Computed values

| Crystal | Symmetry | System | measured | Method | Remark | Result |
|---|---|---|---|---|---|---|
| Cu2HgPbS4 | I-42m, no. 121 | - | - | HSEsol | - | volume 21.4 Å³/atom |
| Zr3Cu4Ge2 | P-62m | - | - | DFT-LDA | - | volume 15.1 Å³/atom |
| Ag3AuTeSe | R3 | - | - | PET-MAD-S 1.6 (machine-learned potential) | - | enthalpy of formation -0.08 eV/atom |
| WZ AlAs | - | ε_[0001] = -2.4%, uniaxial | unstrained AlAs (F-43m): band gap = 2.17 eV (298 K) | RS-DDH | - | calculated E_g 2.16 eV |
| CaGa2Bi2O7 | R32 | - | - | r²SCAN | - | D_calc 6.051 g/cc; avg. NN distance r_NN 1.928 angstrom; unit-cell parameter a 5.409 angstrom; lattice constant c 23.06 angstrom; mean distance d_avg of the 3 nearest atoms from the Bi site 2.083 angstrom |
| CuSi2P3 | Imm2, no. 44 | at 6 GPa | - | r²SCAN | - | calculated E_g 0.00 eV |
| Mg2LaAs2 | P-3m1, no. 164 | - | - | SevenNet-l3i5 (machine-learned potential) | - | min. optical phonon freq. at Γ (imag. as negative) 82.05 cm⁻¹ |
| GeSiC2 | P-4m2, no. 115 | at 4 GPa | - | GGA-PBEsol | - | static dielectric constant κ 10.6 |
| Sc2As | P4/nmm, no. 129 | - | - | GGA-PBEsol | - | ρ(300 K) 37.0 uOhm cm |
| L12 TiPd3 | - | ε_[111] = +3%, uniaxial | - | CHGNet 0.3.0 (machine-learned potential) | - | ΔE vs. the undeformed cell 4.755 meV atom⁻¹; tension-positive uniaxial stress 3.317 GPa |
| InAl2N3 | Imm2, no. 44 | - | - | GGA-PBEsol | - | calculated E_g 1.73 eV |
| WSCl4 | P-1, no. 2 | at 1.5 GPa | - | r2SCAN+D3(BJ) | - | min. optical phonon freq. at Γ (imag. as negative) 54.64 cm⁻¹ |
| HfGaAl | Pmma | - | - | PET-MAD-S 1.6 (machine-learned potential) | - | G_Hill 48.15 GPa; polycrystalline Young's modulus (Hill) 125.8 GPa; Poisson's ratio (Hill) 0.306; speed of sound (longitudinal, polycrystalline) 4.412 km s⁻¹; speed of sound (shear waves, polycrystal) 2.330 km s⁻¹; Θ_D (elastic) 300.6 K |
| Na2YBiTe4 | P2/m, no. 10 | -2% biaxial strain parallel to (100) | - | evGW@r2SCAN | - | calculated lowest direct bandgap 2.503 eV |
| ZnGa2SiAs4 | I-42m, no. 121 | -2% biaxial strain parallel to (100) | - | HSE | - | calculated E_g 1.65 eV |
| Sc2InAl2N5 | R3m | - | - | GGA-PBEsol | - | single-crystal elastic constant C13 95.55 GPa; single-crystal elastic constant C33 476.9 GPa; single-crystal elastic constant C44 129.7 GPa; Poisson's ratio (Hill) 0.234; speed of sound (longitudinal, polycrystalline) 8.789 km s⁻¹; speed of sound (shear waves, polycrystal) 5.176 km s⁻¹ |
| InB4N2As3 | R3m, no. 160 | - | - | GGA-PBEsol | - | N(E) within ~0.2 eV of E_F 0.135 states/eV per atom |
| Rb2TlInTe2 | Pm | - | - | r2SCAN+SOC | - | volume 42.1 Å³/atom |
| MgPd2Al | P4/mmm, no. 123 | - | - | GGA-PBEsol | - | volume 14.9 Å³/atom |
| SnCl2 | C2/m, no. 12 | +1.2% biaxial strain parallel to (100) | unstrained SnCl2 (Pnma): volume = 26.49 Å³/atom (diffraction) | r2SCAN+rVV10 | - | volume 27.1 Å³/atom |
| yellow-phase CsPbI3 | - | - | - | AM05 | - | calculated E_g 2.45 eV |
| MnFeAgAl3 | I4/mmm, no. 139 | - | - | SCAN+rVV10 | doubtful: the cell isn't fully relaxed | volume 13.9 Å³/atom |
| Sn6SiO8 | F-43m, no. 216 | at 7.5 GPa | - | HISS | - | calculated lowest direct bandgap 2.103 eV |
| InGaMgO4 | R3m, no. 160 | - | - | evGW0@r2SCAN | - | calculated E_g 4.01 eV |